Simulation summary

beta-quartz germanium dioxide (space group P6_222, no. 180) by DFT-HSE06 -> calculated energy band gap 4.90 eV [experiment: GeO2 (rutile, P42/mnm): band gap 4.68 eV]
monoclinic Ni5Ge3 (space group C2/c, no. 15), (100)-plane biaxial strain: -3% by DFT-PBE -> calculated energy band gap 0.00 eV
tetragonal BaPd2PSb (space group P4mm, no. 99) by DFT-PBE -> calculated energy band gap 0.00 eV
tetragonal BaPbHf2O6 (space group P4/mmm, no. 123), (001)-plane biaxial strain: -4.5% by DFT (LDA) -> calculated energy band gap 3.20 eV
hexagonal MoSSe (space group P6_3mc, no. 186), (0001)-plane biaxial strain: +0.75% by HSE06@PBE -> calculated energy band gap 1.10 eV [experiment: MoSSe (Janus 1H monolayer, P3m1): optical gap 1.75 eV (monolayer, 77 K, photoluminescence)]
orthorhombic KLiTa2O6 (space group Cmmm, no. 65) by DFT-PBE -> calculated energy band gap 2.20 eV
monoclinic Ni2GeSi (space group P2_1/m, no. 11), (001)-plane biaxial strain: +1% by DFT-PBE -> calculated energy band gap 0.00 eV
chalcopyrite NaPN2, -2.4% biaxial strain parallel to (001), zero out-of-plane strain by GW (G0W0 from PBEsol) -> calculated energy band gap 6.59 eV
rhombohedral CaNTe3 (space group R-3, no. 148) by vdW-DF-cx -> calculated energy band gap 0.00 eV
TaWS2Se2 (space group P3m1), +1.5% biaxial strain in the (0001) plane, other dimensions held by DFT (LDA) -> calculated energy band gap 0.00 eV
tetragonal AlNO4 (space group I-4, no. 82) by GW (G0W0 from PBE) -> calculated energy band gap 8.90 eV
monoclinic InTaS2Se2 (space group Pm, no. 6) by PBE+D3(BJ) -> calculated energy band gap 0.00 eV